Al6 Cu2 Ir1 (P2/m, no. 10) (at 16 GPa) was studied in DFT (r2SCAN), where its volume equals 14.7 Å3/atom.
Within rigid-ion Morse (force field), Li2 O3 Ti1 (C2/m, no. 12) (C2/m order with 39% unlike pairs) (remark: doubtful: it relaxed to a cell whose proportions differ from the given one's by over 8%) is found to have a volume of 10.4 Å3/atom. Experimentally, Li2 O3 Ti1 (C2/c) has a volume of 8.86 Å³/atom (diffraction).
Within PBE+D3(BJ), trigonal Te (P3221, no. 154) (+3.6% uniaxial strain along [0001]) is found to have a volume of 32.2 Å3/atom. Measurements on unstrained Te (P3221) find a volume of 33.77 Å³/atom (diffraction).
Mo1 N2 W1 (P-3m1, no. 164) (+0.8% biaxial strain in the (0001) plane) was studied in DFT (PBE), where its volume equals 10.3 Å3/atom.
Within DFT-LDA, Cd1 Sb1 (Pbca, no. 61) (+1.5% biaxial strain in the (001) plane) is found to have a volume of 28.0 Å3/atom. Experimentally, unstrained Cd1 Sb1 (Pbca) has a volume of 28.46 Å³/atom (diffraction).
Ga1 In1 O6 Zn3 (R3m, no. 160) was studied in DFT (PBEsol), where its volume equals 11.8 Å3/atom.
Within DFT (r2SCAN), La1 Mg1 O4 Sc1 (I4mm, no. 107) is found to have a volume of 12.3 Å3/atom.
Cd3 Hg1 S2 Se2 (Pmm2, no. 25) (-1.5% biaxial strain in the (100) plane) was studied in DFT (PBEsol), where its volume equals 26.1 Å3/atom.
Within DFT (r2SCAN), Ge1 O4 Si1 (P21/c, no. 14) (+0.75% uniaxial strain along [001]) is found to have a volume of 8.6 Å3/atom.
Within AM05, rock-salt TiN (+0.75% biaxial strain in the (001) plane) is found to have a volume of 9.5 Å3/atom. Experimentally, unstrained TiN (Fm-3m) has a volume of 9.49 Å³/atom (diffraction).
Within PBE+U, Fe1 Mn2 O6 V1 (P-1, no. 2) is found to have a volume of 10.5 Å3/atom.
Within EAM (force field), CoPd3Ni2 (C2/m) (-3% uniaxial strain along [001]) is found to have a volume of 13.1 Å3/atom.
Within PBE+D3(BJ), Al1 Ga1 In2 S1 Se3 (P3m1, no. 156) is found to have a volume of 26.0 Å3/atom.
Within DFT (PBE), RuCo3Si8 (Cmmm) (at 5 GPa) is found to have a volume of 13.0 Å3/atom.
Cu1 O2 Zn1 (P3m1, no. 156) was studied in DFT (r2SCAN), where its volume equals 11.5 Å3/atom.
Within DFT (PBEsol), Li2BiNbO6 (R3) is found to have a volume of 11.0 Å3/atom.
Within rigid-ion Morse (force field), MgZn3O4 (P3m1) (+1% uniaxial strain along [0001]) is found to have a volume of 11.8 Å3/atom.
Within SevenNet-0+D3(BJ) (machine-learned potential), Br8 Sb1 Ta1 (P2/m, no. 10) is found to have a volume of 31.4 Å3/atom.
Ca1 Fe2 P2 (I4/mmm, no. 139) was studied in DFT (r2SCAN), where its volume equals 14.3 Å3/atom. As measured, it has a volume of 14.84 Å³/atom (diffraction).
Within DFT (PBE), Ge1 O4 Zr1 (I-4m2, no. 119) (+1.5% biaxial strain in the (110) plane) is found to have a volume of 13.2 Å3/atom. In the lab, unstrained Ge1 O4 Zr1 (I41/a) shows a volume of 10.41 Å³/atom (diffraction).
ThNi2Ge2 (I4/mmm) (-0.75% biaxial strain in the (001) plane) was studied in SevenNet-l3i5 (machine-learned potential), where its volume equals 16.9 Å3/atom.
C1 Cr1 N1 Ti1 (Cm, no. 8) was studied in DFT (PBEsol), where its volume equals 9.0 Å3/atom.
Within DFT (PBE), Al1 Co1 Cu1 (Pm, no. 6) (at 5 GPa) is found to have a volume of 12.0 Å3/atom.
Within non-SCC DFTB (tight binding), SiO2 (P6222) (+1% biaxial strain in the (11-20) plane) is found to have a volume of 13.1 Å3/atom. Measurements on unstrained SiO2 (P6222) find a volume of 13.23 Å³/atom (diffraction).